DFT results

| formula | space group | system | functional | remark | result | experiment |
|---|---|---|---|---|---|---|
| BaSr₄InAl₅ | P6̄m2 | Sn dopant on an Al site (3-fold site), 1/20 substitution | optB86b-vdW | - | electronic DOS in a window of about ±0.4 eV centered on the Fermi energy 0.591 states/eV per atom | - |
| Cs2PbBrI3 | Immm | - | HSE06 hybrid DFT | - | unit-cell edge length a 5.957 Å; lattice parameter b 6.297 Å; cell length c 19.54 Å; D_calc 4.230 g/cm³; mean nearest-neighbour (NN) spacing 3.319 Å; minimum nearest-neighbour distance 2.979 Å | - |
| Hg₂Zn₃Se₃Te₂ | Cm | - | PET-OMAD-S (machine-learned potential) | - | Hill shear modulus 19.14 GPa; Hill-averaged Young's modulus 51.05 GPa; Poisson's ratio (Hill) 0.334; longitudinal wave speed cL in a polycrystal 3.378 km/s; polycrystalline shear wave velocity 1.687 km/s; Debye characteristic temperature from elastic data 188.1 K | - |
| (110) Sc₄RuPd₃ surface | P4/mmm | 9.1 Å thick | HISS | doubtful: it includes the strain energy of another functional's geometry | specific surface energy 1.6 J/m^2 | - |
| SiS2 | Pna21 | - | GAM | - | average volume per atom 23 Å³ per atom | SiS2 (I-42d): volume = 21.34 Å³/atom (diffraction) |
| (112̄0) LaIrAs₂ surface | R3̄m | 8.1 Å thick | optB88-vdW | doubtful: it includes the strain energy of another functional's geometry | specific surface energy 1.2 J/m^2 | - |
| BeCd₂Te₃ | Cmc2₁ | - | revM11 | - | calculated Eg 6.4 eV | - |
| (101̄0) BaPd₂Au surface | R3̄m | 5.3 Å thick | HSE06 hybrid DFT | - | work function φ 3.3 eV | - |